Calculations on Mg4HgPbSe4Te2 (space group Cm) with PBEsol yield an average high-frequency dielectric constant of 6.914 and a long-wavelength refractive index n∞ averaged over polarisation directions of 2.630. Calculations on Be8SeO7 (space group P3m1) with PBEsol yield an average high-frequency dielectric constant of 3.762, a lowest photon energy hν with α ≥ 10 μm⁻¹ of 5.766 eV, a R at 589 nm of 11.27 %, a real refractive index (589 nm) of 2.011, a 589 nm extinction coefficient of 0.000 and a real refractive index (193 nm) of 2.541. Calculations on Sr2PoS (space group P4/mmm) with PBEsol yield an average high-frequency dielectric constant of 6.027, a long-wavelength refractive index n∞ averaged over polarisation directions of 2.455 and a double refraction (ne − no) of -0.053. With PBEsol, we obtain for Zn3As2O8 (space group P-1) an average high-frequency dielectric constant of 3.773 and a long-wavelength refractive index n∞ averaged over polarisation directions of 1.942. With PBEsol, we obtain for ThZr2O6 (space group C2/m) an average high-frequency dielectric constant of 4.529 and a long-wavelength refractive index n∞ averaged over polarisation directions of 2.128. Calculations on Ca2C3 (space group Pnnm) with PBEsol yield an average high-frequency dielectric constant of 6.185 and a long-wavelength refractive index n∞ averaged over polarisation directions of 2.487. With LDA, we obtain for MgZn2Se3 (space group I-4m2) an average high-frequency dielectric constant of 6.558 and a long-wavelength refractive index n∞ averaged over polarisation directions of 2.561. With HLE16, we obtain for Ra2TeF2 (space group I4/mmm) an average high-frequency dielectric constant of 3.605, a long-wavelength refractive index n∞ averaged over polarisation directions of 1.899 and a double refraction (ne − no) of -0.205. With GAM, we obtain for CdGa4O7 (space group C2/c) an average high-frequency dielectric constant of 3.490 and a long-wavelength refractive index n∞ averaged over polarisation directions of 1.868. Calculations on tin disulfide (SnS2) (space group Fd-3m) with PBEsol (remark: doubtful) yield an average high-frequency dielectric constant of 7.258 and a long-wavelength refractive index n∞ averaged over polarisation directions of 2.694. When SnS2 (CdI2 type, P-3m1) is measured, the refractive index is 2.72 (single crystal, at 2100 nm, in the basal plane, 300 K, reflectivity). When SnS2 (P-3m1) is measured, the electronic permittivity is 7.6 (in the basal plane). With LDA, we obtain for ZnN6 (space group C2) an average high-frequency dielectric constant of 2.895 and a long-wavelength refractive index n∞ averaged over polarisation directions of 1.702. Calculations on LaYGa2O6 (space group R32) with PBEsol yield an average high-frequency dielectric constant of 4.847, a long-wavelength refractive index n∞ averaged over polarisation directions of 2.202 and a double refraction (ne − no) of -0.070. Calculations on Cs2CuBrCl6 (space group I4/mmm) with PBEsol (remark: doubtful) yield an average high-frequency dielectric constant of 9.138 and a long-wavelength refractive index n∞ averaged over polarisation directions of 3.023. Calculations on Al2SiSe (space group I-42d) with PBEsol (remark: doubtful) yield an average high-frequency dielectric constant of 10.58 and a long-wavelength refractive index n∞ averaged over polarisation directions of 3.253. With PBEsol, we obtain for vacancy-ordered double perovskite rubidium hexabromostannate (remark: doubtful) an average high-frequency dielectric constant of 3.639 and a long-wavelength refractive index n∞ averaged over polarisation directions of 1.908. Calculations on ScInO3 (space group R-3) with PBEsol yield an average high-frequency dielectric constant of 4.419, a long-wavelength refractive index n∞ averaged over polarisation directions of 2.102 and a double refraction (ne − no) of -0.163. With PBEsol, we obtain for Mg4SiGeO8 (space group P3m1) an average high-frequency dielectric constant of 3.051, a long-wavelength refractive index n∞ averaged over polarisation directions of 1.747 and a double refraction (ne − no) of 0.048. Calculations on BaHfAs2O8 (space group P-3) with PBEsol yield an average high-frequency dielectric constant of 3.407 and a long-wavelength refractive index n∞ averaged over polarisation directions of 1.846. Calculations on MgHgS2 (space group Pmc21) with PBEsol (remark: doubtful) yield an average high-frequency dielectric constant of 6.200 and a long-wavelength refractive index n∞ averaged over polarisation directions of 2.490. With PBEsol, we obtain for Y2CuAgSe4 (space group Pm) (remark: doubtful) an average high-frequency dielectric constant of 9.522 and a long-wavelength refractive index n∞ averaged over polarisation directions of 3.086. With PBEsol, we obtain for Ca3PBr3 (space group Pm-3m) an average high-frequency dielectric constant of 5.224, a long-wavelength refractive index n∞ averaged over polarisation directions of 2.285 and a double refraction (ne − no) of 0.000. With r2SCAN, we obtain for Zn12Si5GeO24 (space group P1) an average high-frequency dielectric constant of 3.022 and a long-wavelength refractive index n∞ averaged over polarisation directions of 1.738. Calculations on BaPbAl4O8 (space group Pm) with PBEsol yield an average high-frequency dielectric constant of 3.386 and a long-wavelength refractive index n∞ averaged over polarisation directions of 1.840. With PBEsol, we obtain for Mg6STe4Se (space group C2) (remark: doubtful) an average high-frequency dielectric constant of 8.062 and a long-wavelength refractive index n∞ averaged over polarisation directions of 2.839. With r2SCAN+D3(BJ), we obtain for Ba3RaF8 (space group Pm-3m) an average high-frequency dielectric constant of 2.286, a long-wavelength refractive index n∞ averaged over polarisation directions of 1.512 and a double refraction (ne − no) of 0.000. With PBEsol, we obtain for Sr3CaSe4 (space group Pm-3m) an average high-frequency dielectric constant of 5.528, a long-wavelength refractive index n∞ averaged over polarisation directions of 2.351 and a double refraction (ne − no) of 0.000. Calculations on Na2ZnSnS4 (space group I-42m) with PBEsol yield an average high-frequency dielectric constant of 4.704 and a long-wavelength refractive index n∞ averaged over polarisation directions of 2.169. Calculations on Cu4ICl3 (space group P-43m) with PBEsol (remark: doubtful) yield an average high-frequency dielectric constant of 7.223 and a long-wavelength refractive index n∞ averaged over polarisation directions of 2.688. With PBEsol, we obtain for CsRbAg6Te2S2 (space group Cm) an average high-frequency dielectric constant of 5.446 and a long-wavelength refractive index n∞ averaged over polarisation directions of 2.334. With r2SCAN, we obtain for Rb2SnBrCl5 (space group I4mm) an average high-frequency dielectric constant of 2.808 and a long-wavelength refractive index n∞ averaged over polarisation directions of 1.676. With LDA, we obtain for KTlCl2 (space group Fm-3m) an average high-frequency dielectric constant of 3.838, a long-wavelength refractive index n∞ averaged over polarisation directions of 1.959 and a double refraction (ne − no) of 0.000. With PBEsol, we obtain for Sn2SiN4 (space group Imma) (remark: doubtful) an average high-frequency dielectric constant of 7.534 and a long-wavelength refractive index n∞ averaged over polarisation directions of 2.745.